Simulation summary

According to rigid-ion Morse (force field), the (0001) facet of ilmenite cobalt metatitanate (slab thickness = 4.6 Å) has a surface formation energy of 0.9 J/m2.
According to LDA, the (0 1 0) facet of YScInN3 (yttrium scandium indium nitride) in Imm2, no. 44 (slab thickness = 9.4 Å) has an ionisation energy of 4.2 eV.
According to rev-vdW-DF2, 1T-chromium ditelluride in P-3m1, no. 164 has a magnetic moment of 0.8 μB per atom. When CrTe2 (P-3m1) is measured, the saturation moment per atom is 0.7 μB (magnetisation).
According to PBE, the (1 0 0) facet of tetragonal zirconium oxide sulfide in P4/nmm, no. 129 (slab thickness = 3.6 Å) has an ionisation energy of 6.4 eV.
At the LDA level, InTe (indium(II) telluride) in P6_3/mmc, no. 194 (remark: doubtful: it includes the strain energy of another functional's geometry) shows an E_form of -0.3 eV atom⁻¹. As measured, InTe (I4/mcm) has a formation enthalpy of -71.2 kJ/mol (298.15 K, direct synthesis in a calorimetric bomb).
At the PW91 level, a neutral vacancy on the Au sublattice in Ni-Au-Sn compound Ni2AuSn in Fm-3m, no. 225 (32-atom supercell, referenced to the pure elements) shows a defect formation energy of 0.9 eV.
According to PBE, WPN in P3m1 has a cell volume per atom of 12 Å³ per atom.
According to r2SCAN, the (1 1 0) facet of Mn-Fe-Pt-Ni compound MnFePtNi in P4mm, no. 99 (slab thickness = 5.7 Å) has a magnetic moment of 2.1 μB per atom.
According to PBEsol+D3(BJ), Zn4Te2SeS in P-42m, no. 111 has a cell volume per atom of 24 Å³ per atom.
According to PBE+D3(BJ), P on the S site (site 3 of 3) in HfZrS3Se in Pm, no. 6 (1 in every 12 substituted) has a ΔE_sub of 2.6 eV.
At the BLYP level, the Sc-Pb compound Sc3Pb in I4/mmm, no. 139 shows a mean density of states in a window of roughly ±0.2 eV centred on EF of 1.459 states/eV per atom and an average Fermi velocity of 1.713 10⁵ m/s.
At the r2SCAN level, the (1 0 0) facet of Hf-Al compound Hf2Al3 in Fdd2, no. 43 (slab thickness = 9.5 Å) shows an electron work function of 4.0 eV.
According to r2SCAN, a neutral vacancy on the Se sublattice (site 2 of 4) in AgFeGa4Se8 (silver iron gallium selenide) in C2, no. 5 (calculated in a cell of 28 atoms) has a mean density of states in a window of roughly ±0.4 eV centred on EF of 0.040 states/eV per atom, a near-EF spin polarization of -71.64 %, a net magnetic moment of the simulation cell (spin only) of 8 μB and a largest local spin magnetic moment μ_spin of 3.292 μB.
According to PBEsol, the (1 0 0) facet of Co-Pt-Ni compound Co2Pt3Ni in C2/m, no. 12 (slab thickness = 6.5 Å) has a mean nearest-neighbour (NN) spacing of 2.561 Å, a distance between the top and bottom atomic planes of the slab of 4.370 Å and a smallest interatomic separation of 2.543 Å.
According to r2SCAN, K3P in P63/mmc (remark: doubtful: it includes the strain energy of another functional's geometry) has an E_form of -0.3 eV atom⁻¹.
According to PBEsol, the (0 1 0) facet of FeB4 (iron tetraboride) in Pnnm, no. 58 (slab thickness = 10.5 Å) has a mean density of states in a window of roughly ±0.2 eV centred on EF of 0.312 states/eV per atom.